Computed values

## beta-plutonium sesquioxide, (0001) slab, 11.7 Å thick layer
vdW-DF2 results
remark: doubtful
density of states N(E) averaged over approximately EF ± 0.2 eV: 1.478 states/eV per atom
spin polarization ratio near the Fermi energy: 100 %

## Pb4 Se4 Sn1 Te1 (No. 8), (010) slab, 4.3 Å thick layer
HSE06 results
calculated lowest direct band-gap energy E_dir: 1.860 eV
expt.: bulk Pb4 Se4 Sn1 Te1 (alloy, Fm-3m): band gap 0.14 eV (300 K, handbook value)